DFT results

Within r2SCAN, from the optical spectrum, orthorhombic Fe-Ir compound Fe₃Ir₅ (Cmmm) is found to have a free-carrier plasma frequency ωp of 3.25 eV.
Within G0W0 from r2SCAN, hexagonal Ba-Pd-Au compound BaPd₃Au₂ (P6/mmm) is found to have an inelastic lifetime τ of 2 eV electrons in the G0W0 approximation of 10.4 fs, a hot-electron inelastic mean free path at 2 eV calculated with G0W0 of 6.7 nm, a hot-electron inelastic mean free path at 5 eV calculated with G0W0 of 1.9 nm, an inelastic lifetime τ of 2 eV holes in the G0W0 approximation of 2.3 fs and a G0W0 hole inelastic mean free path at 2 eV of 0.5 nm.
Within r2SCAN meta-GGA, monoclinic scandium oxide Sc₅O₇(001) surface (C2/m) is found to have a surface formation energy of 1.29 J/m².
orthorhombic Nd-Pb-Sn compound Nd₅Pb₂Sn₂ (Cmce) was studied in r2SCAN meta-GGA, where its shear modulus G equals 26 GPa and its E equals 66 GPa.
Within r2SCAN+rVV10, CdBe2Se3 (Cmc21) (temperature: 300) is found to have a κL along c at 300 K (r2SCAN-BTE) of 12.32 W m-1 K-1.
tetragonal Ba-Cd-Bi compound BaCdBi₂ (I4/mmm) was studied in r2SCAN+rVV10, where its magnetization M equals 0.00 Bohr magnetons per atom.
ZnGaAsS (R3m) was studied in AMSET without the carriers' screening of phonons (r2SCAN's bands fitted to HSE06's, with spin-orbit coupling), where its μh (AMSET, 600 K) equals 54 cm² V⁻¹ s⁻¹, its peak thermoelectric power factor (PF) for holes calculated with AMSET at 600 K equals 13.7 μW/(cm K²), its S (AMSET, p = 10¹⁹ cm⁻³, T = 600 K) equals 312 uV/K, its figure of merit zT at 600 K and optimal hole doping, using an assumed value of κl equals 0.43, its hole drift mobility along the second-best axis at T = 600 K from AMSET equals 78 cm² V⁻¹ s⁻¹ and its hole POP scattering rate at 600 K (undoped crystal) equals 73.1 per ps.
hexagonal ScAlCO (P6₃mc) was studied in full matrix elements in PBEsol, on HSE06's bands, where its mobility of electrons from a full-matrix-element calculation equals 98 cm² V⁻¹ s⁻¹.
Within r2SCAN meta-GGA, rhombohedral La-Pd-Ag compound La₂Pd₁₅Ag₂ (R3̄m) is found to have a magnetization M of 0.00 Bohr magnetons per atom.
Within r2SCAN meta-GGA, orthorhombic tungsten silicide W₂Si (Fddd) is found to have a magnetization M of 0.00 Bohr magnetons per atom.
Te2SO7 (Pmn21) was studied in r2SCAN+rVV10, where its energy cost of exfoliation per unit area (ΔE_exf) equals 45.6 meV/Å².
Within r2SCAN+U, trigonal lead manganese oxide PbMn₂O₆ (P3̄1m) (remark: without scattering by spins) is found to have a BTE-calculated LTC along the a axis at 300 K using r2SCAN+U of 19.14 W m-1 K-1, a b-axis κL at 300 K from the phonon BTE with r2SCAN+U of 19.14 W m-1 K-1, a c-axis lattice thermal conductivity at 300 K from the Boltzmann transport equation with r2SCAN+U of 17.02 W m-1 K-1, a r2SCAN+U Boltzmann-transport lattice thermal conductivity κl along the highest-κ direction at 300 K of 19.14 W m-1 K-1 and a r2SCAN+U BTE mean phonon thermal conductivity at 300 K neglecting phonon-isotope scattering of 18.51 W m-1 K-1.
ErAlO3 (Pnma) was studied in DD-RSH-CAM (remark: 4f levels left out), where its calculated band-gap energy equals 9.22 eV.
rhombohedral holmium sulfide Ho₅S₄ (R3̄m) was studied in r2SCAN with the coupling to phonons, where its Sommerfeld constant γ from r2SCAN equals 17.85 mJ/(mol K²).
Within DFT (PBEsol), orthorhombic Ta-Nb-Co compound TaNbCo (Fmmm) is found to have a shear modulus G of 78 GPa and an E of 210 GPa.
rhombohedral ordered Hf₀.₂₅Zr₀.₇₅N (R3̄m) was studied in r2SCAN meta-GGA, where its current spin polarization P (majority minus minority) equals 0.00 %, its ħω_p (minimum over directions) equals 7.53 eV, its maximum plasma frequency over all directions equals 8.09 eV, its ρλ product equals 7.8 10⁻¹⁶ Ω m², its best-axis resistivity scaling figure of merit ρ0 × λ equals 7.5 10⁻¹⁶ Ω m² and its highest ρλ among the transport axes equals 8.5 10⁻¹⁶ Ω m².
YCr(BO3)2 (R-3) was studied in r2SCAN+U, where its V/N equals 10.2 Å^3/atom.
orthorhombic HfPS (Immm) was studied in r2SCAN meta-GGA (remark: without scattering by electrons; metallic, and in good metals electrons carry most of the heat; the lattice part leaves out scattering by electrons, so may be too high), where its r2SCAN phonon thermal conductivity in the a direction at 300 K from Boltzmann transport theory equals 20.19 W m-1 K-1, its BTE-calculated b-direction phonon thermal conductivity κph at 300 K in r2SCAN equals 20.38 W m-1 K-1, its κL along c at 300 K (r2SCAN-BTE) equals 13.35 W m-1 K-1, its isotropic average of the lattice thermal conductivity tensor at 300 K without isotopic disorder (phonon Boltzmann equation, r2SCAN meta-GGA) equals 18.36 W m-1 K-1 and its largest eigenvalue of κ_lat (r2SCAN, phonon BTE, T = 300 K) equals 20.38 W m-1 K-1.
The (041) surface of Sr7Pb3N2 (Cmmm) was studied in r2SCAN meta-GGA, where its work function Φ equals 2.41 eV.
Within r2SCAN+U, monoclinic scandium vanadium oxide Sc₂VO₄ (C2/m) is found to have a crystal density of 4.13 g cm⁻³ and an energy relative to the most stable decomposition products of 54 meV/atom.
Within strained cells' stresses (r2SCAN), monoclinic barium gallium oxide BaGa₄O₇ (C2/c) is found to have a longitudinal (P-wave) modulus fed into AMSET of 146 GPa.
cation-ordered rock-salt lithium orthoniobate was studied in HSE06 hybrid DFT, where its V/N equals 9.2 Å^3/atom. In the lab, it shows a volume of 9.30 Å³/atom (295 K, diffraction).
orthorhombic magnesium vanadium oxide MgV₃O₇ (Pnma) (temperature: 300, grain: 20) was studied in Boltzmann equation in PET-OMat, on a structure that the potential relaxed and DFT didn't (remark: without scattering by spins), where its average lattice thermal conductivity at 300 K from the Boltzmann transport equation with a machine-learned potential equals 3.37 W m-1 K-1, its maximum directional lattice thermal conductivity κ_lat at T = 300 K (BTE with MLIP force constants) equals 4.28 W m-1 K-1, its LTC in the most thermally resistive direction at 300 K from the phonon Boltzmann equation with MLIP force constants equals 2.52 W m-1 K-1, its max-to-min anisotropy ratio of the phonon thermal conductivity at 300 K from BTE calculations with a machine-learned force field equals 1.69, its mean phonon thermal conductivity κph at 300 K for isotopically pure material (Boltzmann transport, machine-learned force field) equals 3.38 W m-1 K-1 and its a-axis lattice thermal conductivity at 300 K (BTE, machine-learned potential) equals 2.52 W m-1 K-1.
Y4Ge2N (I4/mmm) was studied in r2SCAN, for the best-conducting or the mean polarisation (remark: above a zero of ε1 at 1.05 eV that is too damped to count), where its energy ħω_pl of the lowest plasma resonance (highest-conductivity or mean polarisation) equals 13.99 eV.
trigonal calcium zinc nitride CaZn₂N₂ (P3̄m1) was studied in ensemble Monte Carlo (on r2SCAN's valleys corrected by HSE06), where its relative decrease in electron velocity between the peak-velocity field and twice that field equals 42 %, its maximum electron drift velocity equals 2.66 10⁷ cm/s, its field required for 90% of maximum electron velocity equals 110 kV/cm, its μe along the field (Monte Carlo) equals 770 cm² V⁻¹ s⁻¹, its threshold field Eth for peak electron velocity equals 150 kV/cm and its electron ⟨E⟩ at 100 kV/cm equals 0.140 eV.
The (210) surface of FeB-type TiSi (Pnma) was studied in r2SCAN meta-GGA, where its surface formation energy equals 1.59 J/m².
Within r2SCAN meta-GGA, monoclinic Ca-Mg-Zn compound CaMg₃Zn(210) surface (P2₁/m) is found to have a work function Φ of 3.54 eV.
Within r2SCAN+rVV10, monoclinic dipotassium tungstate (C2/m) is found to have a V/N of 17.8 Å^3/atom. In experiments on K2WO4 (C2/m), the volume is 18.36 Å³/atom (diffraction).
Within Boltzmann equation in r2SCAN+U, rhombohedral manganese titanate (R3c) is found to have a wave-like tunneling fraction of the lattice thermal conductivity at 300 K from the Boltzmann transport equation with r2SCAN+U of 7.32 % and an average phonon linewidth-to-frequency ratio at 300 K from the Boltzmann transport equation with r2SCAN+U of 2.30 %.
Within r2SCAN+rVV10, orthorhombic La₄CO₃ (Cmmm) is found to have a magnetization M of 0.00 Bohr magnetons per atom.
Within r2SCAN meta-GGA, cubic Ti-Mo compound TiMo₇ (Im3̄m) is found to have a r2SCAN electron-phonon resistivity at 300 K in the lowest-resistivity direction, including any SOC correction of 5.62 μΩ-cm.
orthorhombic yttrium platinum germanide Y₂PtGe (Amm2) was studied in r2SCAN meta-GGA, where its energy width of the hyperbolic regime equals 0.40 eV, its chroma C* equals 2, its CIE 1976 lightness (L*) equals 76, its a* value equals 2, its CIELAB b* equals 0.0 and its minimum principal-axis plasma energy ħω_p,min equals 1.48 eV.